Computed values

orthorhombic BiLiS2 (Pnma, No. 62) / r2SCAN+rVV10 / calculated density 5.01 g/cc / energy relative to competing phases 28 meV/atom / cohesive energy Ec 3.41 eV atom⁻¹
rhombohedral Ti3MgO6 (R-3, No. 148) / r2SCAN+DMFT at 600 K, paramagnetic / largest unscreened (instantaneous) local moment along one axis within DMFT 1.37 μ_B / largest long-lived local moment along one axis in paramagnetic DMFT 0.59 μ_B / Eg (DMFT, paramagnetic) 0.0 eV
trigonal MnCr2 (P-3m1, No. 164), double counting: fixed, kelvin: 600 / PBEsol+DMFT at 600 K with a fixed double counting / magnetic-ion contribution to the states at the poorer edge of the DMFT gap (0 if there is no gap or a wide band sets it) 0.00 %
cubic Zn5Ba4Ge29 (F-43m, No. 216) / DFT (r2SCAN) / calculated density 5.25 g/cc / energy relative to competing phases 73 meV/atom / cohesive energy Ec 3.51 eV atom⁻¹ / DOS(EF) 0.32 per eV per atom
tetragonal neodymium chromate(V) (I41/amd, No. 141) / a test of r2SCAN+U's magnetic order (no splitting calculated) / average altermagnetic spin splitting (HSE06) 0.000 eV
TiGeMoS4 (P3m1) / r2SCAN+rVV10 / V/N 19 Å³ per atom
tetragonal GaBiO4 (I41md, No. 109) / DFT (r2SCAN) / magnetic moment 0.0 μB/atom
tetragonal SnHfCoO6 (P42nm, No. 102) / r2SCAN+U+rVV10 / V/N 11 Å³ per atom
tetragonal Al8Fe4Ho (I4/mmm, No. 139) / PBEsol+DMFT at 600 K with a fixed double counting (remark: 4f levels left out) / magnetic-ion contribution to the states at the poorer edge of the DMFT gap (0 if there is no gap or a wide band sets it) 0.00 %
orthorhombic GaFe5Mn2N8 (Cmm2, No. 35) / r2SCAN+DMFT at 600 K / magnetic-ion contribution to the states at the poorer edge of the DMFT gap (0 if there is no gap or a wide band sets it) 0.00 %
monoclinic IrYLaO5 (C2/m, No. 12) / DFT (r2SCAN) / calculated density 7.43 g/cc / energy relative to competing phases 78 meV/atom / cohesive energy Ec 6.34 eV atom⁻¹
hexagonal perovskite barium nickelate / hybrid DFT (HSE06) / computed band-gap energy 3.2 eV
AlTi2N MAX phase, (20-23) surface plane / DFT (r2SCAN) / specific surface energy 2.2 J/m²
rhombohedral PbNa (R-3m, No. 166) / r2SCAN+rVV10 / V/N 32 Å³ per atom; vs experimental value: PbNa (I41/acd): volume = 31.04 Å³/atom (diffraction)
orthorhombic magnesium tetraboride (Pnma, No. 62) / SCAN / heat of formation -0.2 eV atom⁻¹; vs experimental value: formation enthalpy = -25.1 kcal/mol (298 K, high-temperature equilibrium)
triclinic CuSrS2O6 (P-1, No. 2) / hybrid DFT (HSE06) / heat of formation -1.7 eV atom⁻¹
orthorhombic Ta2TiO7 (Imma, No. 74) / r2SCAN+rVV10 / calculated density 6.58 g/cc / cohesive energy Ec 7.35 eV atom⁻¹
cubic FeVTi2 (Fm-3m, No. 225) / DFT (PBEsol) / calculated density 6.20 g/cc / energy relative to competing phases 121 meV/atom / DOS(EF) 0.98 per eV per atom
monoclinic indium(III) selenide (P21/m, No. 11), non-spin-polarized / r2SCAN+rVV10 / calculated density 5.53 g/cc / cohesive energy Ec 3.34 eV atom⁻¹; vs experimental value: In2Se3 (orthorhombic): density = 5.67 g/cm³; In2Se3 (phase not stated): cohesive energy = 3.05 eV per atom (heats of formation)
tetragonal GaTlAs2 (I-42d, No. 122), (001) surface plane / r2SCAN+rVV10 / specific surface energy 0.7 J/m²
tetragonal Ga9Ni8Mg17O17 (P4/mmm, No. 123) / DFT (r2SCAN) / magnetic moment 0.0 μB/atom
cubic Co16WTi7Si8 (Fm-3m, No. 225) / DFT (r2SCAN) / computed band-gap energy 0.0 eV
PtGe2O6 (P42/mnm), no spin / DFT (r2SCAN) / calculated density 8.18 g/cc / cohesive energy Ec 4.81 eV atom⁻¹
ThVN3 (R3c) / hybrid DFT (HSE06) / computed band-gap energy 2.0 eV
monoclinic Os2Na3Sb5 (Pc, No. 7) / DFT (r2SCAN) / calculated density 7.52 g/cc / energy relative to competing phases 91 meV/atom / cohesive energy Ec 3.42 eV atom⁻¹
orthorhombic Os2V2H3 (Pbam, No. 55) / DFT (r2SCAN) / V/N 9 Å³ per atom
monoclinic RhCu2SrN3 (Pm, No. 6) / DFT (r2SCAN) / V/N 17 Å³ per atom
monoclinic Nb3TaAl4O16 (P2, No. 3) / hybrid DFT (HSE06) / computed band-gap energy 4.3 eV
monoclinic AlMn5Ti3 (C2/m, No. 12) / DFT (r2SCAN) / V/N 14 Å³ per atom
cubic VTi5N8 (F-43m, No. 216) / DFT (r2SCAN) / heat of formation -1.5 eV atom⁻¹
orthorhombic CuTaSi (Pnma, No. 62), (101) surface plane / DFT (r2SCAN) / specific surface energy 2.3 J/m²
AgCuCdGeSe4 (I-4), (101) surface / r2SCAN+rVV10 / specific surface energy 0.6 J/m²